We ran LDA on the (010) surface plane of Mg$_{4}$SeTe$_{3}$ (space group Cm) (11.3 Å thick) and found that its calculated lowest direct bandgap is 2.444 eV. When a nanosheet of BiScSTe$_{2}$ (space group R3m) (1 layer thick) is calculated with PBE+D3(BJ), the calculated lowest direct bandgap is 0.872 eV. We ran r²SCAN on delafossite CuInO$_{2}$ and found that its calculated lowest direct bandgap is 1.181 eV. When LiAlO$_{2}$ (space group P4$_{1}$2$_{1}$2) is calculated with PW91, the calculated lowest direct bandgap is 4.567 eV. Measurements on bulk Lu2O3 (cubic, Ia-3) find a band gap of 5.8 eV. We ran HSE06@PBE on the (0001) surface of Lu2O3 (space group P-3m1) (11.3 Å film) and found that its calculated lowest direct bandgap is 5.911 eV. We ran HSE06@PBE on KNaSe (space group F$\bar{4}$3m) and found that its calculated lowest direct bandgap is 2.964 eV. We ran HSEsol on the (100) surface plane of SnSiO$_{4}$ (space group I$\bar{4}$) (10.5 Å thick) and found that its calculated lowest direct bandgap is 4.292 eV. We ran PBE0@PBE on a nanosheet of Sn$_{2}$S$_{3}$Se (space group Pmc2$_{1}$) (1 layer thick) and found that its calculated lowest direct bandgap is 2.585 eV. Experiment gives Mo0.25W0.75S2 (alloy, P63/mmc) a band gap of 2.27 eV (1 layer, 300 K, scanning tunnelling spectroscopy). When MoW$_{3}$S$_{8}$ (space group R3m) is calculated with PBE+D3(BJ), the calculated lowest direct bandgap is 1.645 eV. When the (11$\bar{2}$0) surface plane of Al$_{2}$PAs (space group R3m) (7.9 Å thick) is calculated with r²SCAN, the calculated lowest direct bandgap is 1.856 eV. Measurements on Na3Sb (hexagonal, Na3As type, P63/mmc) find a band gap of 1.1 eV (n-type). We ran PBEsol on the (0001) surface of hexagonal Na3Sb (space group P63/mmc) (9.5 Å film) and found that its calculated lowest direct bandgap is 0.598 eV. When Ge2STe (space group Cm) is calculated with PBEsol, the calculated lowest direct bandgap is 0.383 eV.